DFT results

- Na3AgLi2Sb2 [P3m1]: r2SCAN+D3(BJ) atomic volume 23 Å³ per atom
- ScNbO<sub>4</sub> [C2/c, No. 15]: vdW-DF-cx (remark: doubtful: it includes the strain energy of another functional's geometry) formation energy -3.3 eV/atom
- beta-TeO<sub>3</sub>, +3% uniaxial strain parallel to [0001]: r²SCAN lattice parameter a 4.874 Å, c 13.45 Å, ρ<sub>calc</sub> 6.322 g/cm³, mean nearest-neighbour distance 1.921 Å, shortest Te–X distance (X in the first shell) 1.921 Å, distance from tellurium to the furthest atom in its first coordination sphere 1.921 Å [observed: unstrained TeO3 (R-3c): a = 4.896, c = 13.022 Å (diffraction), density = 5.07 g/cm³]
- Al6NP5 [Pmm2]: v2-sregTM hole eff. mass (directional harmonic avg.) 0.441 m0
- In<sub>2</sub>Ga<sub>4</sub>AlP<sub>7</sub> [Imm2, No. 44], +2% uniaxial strain parallel to [100]: PBEsol softest optical mode frequency at q = 0 (negative if unstable) 50.92 cm-1
- Ga<sub>3</sub>AlSb<sub>4</sub> [P-43m, No. 215]: PBEsol atomic volume 29 Å³ per atom
- La<sub>4</sub>Sc<sub>2</sub>O<sub>9</sub> [Cm, No. 8]: HSE06 atomic volume 16 Å³ per atom
- RbLaSe2 [R-3m]: PBEsol softest optical mode frequency at q = 0 (negative if unstable) 66.45 cm-1, average lattice thermal conductivity at 300 K 2.465 W m⁻¹ K⁻¹, κ<sub>L</sub> (⊥ c, 300 K) 2.953 W m⁻¹ K⁻¹, lattice thermal conductivity κ<sub>L</sub> along c at 300 K 1.490 W m⁻¹ K⁻¹, mean κ<sub>lat</sub> of the monoisotopic crystal at T = 300 K 2.492 W m⁻¹ K⁻¹
- Pd<sub>7</sub>Ni [Fm-3m, No. 225]: r²SCAN softest optical mode frequency at q = 0 (negative if unstable) 85.81 cm-1
- TiSn<sub>2</sub>O<sub>6</sub> [P-31m, No. 162]: TM theoretical minimum direct energy gap 2.690 eV
- GdIr2Ga2 [I4/mmm]: PBEsol+U+SOC net magnetization 1.4 Bohr magnetons per atom
- IrGe<sub>2</sub> [P6/mmm, No. 191]: LAK theoretical electronic band gap 0.0 eV
- h-GaTe, -1.2% uniaxial strain parallel to [1-100]: r2SCAN+D3(BJ) (remark: without LO-TO splitting) highest optical phonon frequency at Γ 290 cm-1 [observed: GaTe (P63/mmc): highest zone-centre phonon = 287 cm⁻¹ (by Raman spectroscopy, on a film)]
- V5Si [Cmmm]: HISS atomic volume 13 Å³ per atom
- CdSiS<sub>3</sub> [R-3, No. 148]: r2SCAN+D3(BJ) hole eff. mass (directional harmonic avg.) 0.656 m0
- ScGaN<sub>2</sub> [Cm, No. 8], +2% [010] uniaxial strain, lateral dimensions fixed: r²SCAN (remark: without LO-TO splitting) highest optical phonon frequency at Γ 686 cm-1
- α-ThSi2-type LaGe2 [I41/amd], +1% uniaxial strain along [001]: LDA theoretical electronic band gap 0.0 eV [observed: unstrained LaGe2 (ThSi2 type (tI12), I41/amd): band gap = 0 eV (a metal, no gap)]
- VRh<sub>3</sub> [Pm-3m, No. 221]: vdW-DF-C09 atomic volume 13 Å³ per atom [observed: volume = 13.66 Å³/atom (diffraction)]
- GaCl<sub>2</sub>I [P-1, No. 2], under 2 GPa pressure: r2SCAN+D3(BJ) theoretical electronic band gap 3.3 eV
- NaAgS [P-6m2, No. 187]: MS0 N(E) within ~0.2 eV of E<sub>F</sub> 0.024 states/eV per atom
- BaScPd<sub>2</sub>Ga<sub>2</sub> [P-3m1, No. 164]: PBEsol (remark: without LO-TO splitting) highest optical phonon frequency at Γ 224 cm-1
- GaAl<sub>5</sub>Sb<sub>6</sub> [Pmm2, No. 25]: LDA atomic volume 28 Å³ per atom
- CaP2 [P21/m]: LDA formation energy -0.8 eV/atom
- CuZrSn [P6<sub>3</sub>mc, No. 186]: PET-OMat-S (machine-learned potential) atomic volume 19 Å³ per atom